SnGe3Si2N8 (Pm), neutral N-on-Ge antisite (site 2 of 3), 28-atom cell, from the pure elements; MACE-MPA-0 (machine-learned potential); formation energy: 7.33 eV
HfZrN2 (P4/nmm), O substituting for N (next to 5 Hf and 1 Zr), 1 in 16; PBEsol; substitutional energy: -1.01 eV
rutile NiF2 (P42/mnm), Ga substituting for Ni, 1 in 8; PBEsol (remark: doubtful); avg. dopant–NN distance (6 neighbors): 1.923 angstrom
MnNaP(100) slab (P4/nmm, tetragonal), 9.3 Å thick film; PBE; electronic DOS in a window of about ±0.2 eV centered on the Fermi energy: 0.516 states/eV per atom; spin polarization around the Fermi energy: -38.48 %; largest on-site spin moment: 2.550 μ_B
γ-gallium selenide (R3m, rhombohedral), two-dimensional (2D) nanosheet, 3-layer stack; PBE+D3(BJ); conduction band minimum below the vacuum level: 4.07 eV [lab value: GaSe (phase not stated): electron affinity 3.35 eV]
C3VZr2 (Immm, orthorhombic); r2SCAN (remark: doubtful: it includes the strain energy of another functional's geometry); E_f: -0.76 eV per atom
MgCuAl2 (Cmcm), (010) surface, 9.2 Å film; PET-OMat-S (machine-learned potential); surface energy σ: 0.94 J m⁻²
2H-silver; EAM (force field); cell volume per atom: 17.0 A^3/atom [lab value: volume 17.81 Å³/atom (diffraction)]
BC2N (P2221, orthorhombic); PBEsol; a-axis lattice constant: 3.582 angstrom; cell parameter along the b axis: 3.632 angstrom; c-axis length: 3.587 angstrom; crystal density: 3.475 g/cc; ⟨dNN⟩: 1.547 angstrom; shortest interatomic distance: 1.533 angstrom
CGe2K2S (P3m1, trigonal); PBE+D3(BJ); electronic DOS in a window of about ±0.2 eV centered on the Fermi energy: 0.704 states/eV per atom
CoFe6Pt (P4/mmm, tetragonal); PBEsol; a-axis lattice constant: 4.045 angstrom; c-axis length: 5.758 angstrom
NbS4W (Cm, monoclinic), two-dimensional (2D) nanosheet, 1 layer thick; optB86b-vdW; E_vac − EF: 6.03 eV
ClFY2(11-20) slab (R3m, rhombohedral), 3.7 Å thick film; LDA; E_vac − EF: 2.52 eV
Fe2CoPd (P4/mmm), (110) surface, 3.9 Å film; PBE; net magnetic moment μ: 2.01 Bohr magnetons per atom
Si2GeSn (P3m1), Mg substituting for Sn, 25% Mg; r2SCAN; a-axis lattice constant: 4.000 angstrom; c-axis length: 6.900 angstrom; avg. dopant–NN distance (4 neighbors): 2.586 angstrom; ΔV/V (per-atom volumes): -0.997 %
Ge2HfO8Zr (I-4, tetragonal); PBE; E_f: -2.58 eV per atom
3R-MoS2 (R3m), sheet, 4 layers; HSE06 (remark: doubtful); ionization potential (IP): 5.47 eV [lab value: MoS2 (2H monolayer, P63/mmc): ionisation energy 6.02 eV (monolayer, UPS)]
Al2LiNaS4(11-20) slab (P3m1, trigonal), 5.8 Å thick film; PBE; calculated band gap: 1.92 eV
In (indium), thin (111)-oriented layer, around 10 angstroms thick, outermost indium swapped out for strontium; PBE; E_vac − EF: 2.44 eV
HfTiO4 (P21); MACE-MPA-0+D3(BJ) (machine-learned potential); E_f: -3.47 eV per atom [lab value: HfTiO4 (orthorhombic alpha-PbO2 type, disordered, Pbcn): formation enthalpy -2034 kJ/mol (powder, 298 K, oxide-melt solution calorimetry with tabulated oxide enthalpies)]
Br6SnZn (R3, rhombohedral); PBE+D3(BJ); cell volume per atom: 29.4 A^3/atom
Mo3ReS8 (Imm2); GFN1-xTB (tight binding) (remark: doubtful: it relaxed to a cell whose proportions differ from the given one's by over 8%); electronic DOS in a window of about ±0.4 eV centered on the Fermi energy: 0.229 states/eV per atom; isotropic shear modulus μ (Hill approximation): 19.44 GPa; E_VRH: 51.81 GPa
MnGeO3 (manganese metagermanate) (R3c, rhombohedral); PBE; a-axis lattice constant: 5.189 angstrom; c-axis length: 13.33 angstrom
Sn2S3Te (P3m1); PBE+D3(BJ); a-axis lattice constant: 3.748 angstrom; c-axis length: 11.94 angstrom